| Formula | Symmetry | System | Theory | Remark | Result | expt. |
|---|---|---|---|---|---|---|
| Ta2NbN3 | P-6 | - | MS2 | doubtful | near-Fermi-level density of states (DOS, window half-width ≈ 0.2 eV) 0.102 states/eV per atom | - |
| SbVBr₈ | P2 | - | SevenNet-l3i5+D3(BJ) (machine-learned potential) | - | volume 30.6 Å^3/atom | - |
| In3SbSeTe5 | Cm | on the lattice of Bi3SbSeTe5 | DFT-PBEsol | - | mean distance to the closest neighbouring atom 2.861 Å; In-site bond length averaged over the 6 nearest neighbours 3.047 Å | - |
| AlCuTe₂ | P3m1 | +1% biaxial strain in the (0001) plane, other dimensions held | PET-MAD-S 1.6+D3(BJ) (machine-learned potential) | - | minimum optical phonon frequency ω_min at the Γ point (imaginary modes negative) 43.51 cm⁻¹ | - |
| HfZrTiO6 | P3m1 | - | DFT-PBEsol | - | calculated smallest direct gap 1.959 eV | - |
| rock-salt ZnO | - | - | DFT-PBEsol | without LO-TO splitting | maximum zone-center phonon frequency (no LO-TO splitting) 236 cm⁻¹ | ZnO (P63mc): highest zone-centre phonon 551.7 cm⁻¹ (single crystal, 10 K, inelastic neutron scattering) |
| ordered SnS₀.₅Se₀.₅ | P4/mmm | on the lattice of Ge2SSe | DFT (LDA) | - | mean distance to the closest neighbouring atom 2.709 Å; Sn-site bond length averaged over the 6 nearest neighbours 2.709 Å | - |
| Sn₂AlLiP₄ | I-4 | - | HSE06@PBE | - | calculated band-gap energy 1.83 eV | - |
| V₃ZrN₄ | Pm-3m | - | MACE-MPA-0 (machine-learned potential) | without LO-TO splitting | maximum zone-center phonon frequency (no LO-TO splitting) 579 cm⁻¹ | - |
| ReScSr₂O₆ | Fm-3m | +0.75% biaxial strain in the (001) plane | DFT-r2SCAN | doubtful | spin polarization near the Fermi level 99.40 %; largest single-site spin moment (m_max) 1.558 μB | - |
| ZnCd₅O₆ | P-3m1 | at 20 GPa | DFT-HSE06 | - | calculated band-gap energy 1.32 eV | ZnCd5O6 (alloy, Fm-3m): optical gap 2.88 eV (film, optical absorption) |
| ordered ZnS₀.₅Se₀.₅ | P3m1 | - | PBE+D3(BJ) | - | volume 21.0 Å^3/atom | - |
| Al₂BiScO₆ | P-3m1 | - | DFT-PBEsol | - | calculated band-gap energy 1.86 eV | - |
| Ti₃HfSi₂Ge₂ | Pm | at 6 GPa | DFT-PBE | - | calculated band-gap energy 0.00 eV | - |
| rock-salt GeSe | Fm-3m | - | DFT (LDA) | - | volume 21.8 Å^3/atom | GeSe (Pnma): volume 22.57 Å³/atom (diffraction) |
| MnZnTiO4 | Imma | +1.5% uniaxial strain along [001] | DFT-PBE | - | longest center-to-vertex distance in the O coordination polyhedron 2.272 Å; average transverse strain -0.520 % | - |
| Al | - | - | DFT-r2SCAN | - | polycrystalline P-wave velocity 7.398 km s⁻¹; v_t (polycrystal) 4.032 km s⁻¹; Debye temperature (elastic) 532.9 K | longitudinal speed of sound 6400 m/s (298 K), transverse speed of sound 3 km/s (approximate value), Debye temperature 428 K (compiled low-temperature limit) |
| ordered GeS₀.₂₅Se₀.₇₅ | P4/mmm | - | DFT (LDA) | doubtful: it includes the strain energy of another functional's geometry | enthalpy of formation -0.24 eV atom⁻¹ | - |
| MnS | R-3m | -2.4% biaxial strain in the (0001) plane | DFT-r2SCAN | - | magnetic moment per atom 0.00 μ_B/atom | - |
| Ti₂LaNaO₆ | I-42m | - | DFT-PBEsol | - | minimum optical phonon frequency ω_min at the Γ point (imaginary modes negative) -63.69 cm⁻¹; direction-averaged optical dielectric constant 6.612; zero-frequency electronic refractive index (directional average) 2.571; birefringence (n_e − n_o) 0.023 | - |
| FePt | Pm-3m | on the lattice of MnFe | WC | - | near-Fermi-level density of states (DOS, window half-width ≈ 0.2 eV) 1.252 states/eV per atom; Fermi velocity averaged over the Fermi surface 4.331 10⁵ m/s; spin polarization near the Fermi level -32.45 %; largest single-site spin moment (m_max) 1.878 μB | unstrained FePt (P4/mmm): ordered moment 2.8 μB (for Fe) |
| Cu2InGaO4 | P2/m | - | DFT-r2SCAN | - | Ga-site bond length averaged over the 6 nearest neighbours 2.023 Å | - |
| Ti2CO2 | I-4m2 | +2% uniaxial strain along [100] | PET-MAD-S 1.6 (machine-learned potential) | without LO-TO splitting | maximum zone-center phonon frequency (no LO-TO splitting) 744 cm⁻¹ | - |
| tetragonal ZrO₂ | - | at 6 GPa | DFT-r2SCAN | without LO-TO splitting | maximum zone-center phonon frequency (no LO-TO splitting) 675 cm⁻¹ | ZrO2 (tetragonal, P42/nmc) at ambient pressure: highest zone-centre phonon 648 cm⁻¹ (powder, Raman spectroscopy) |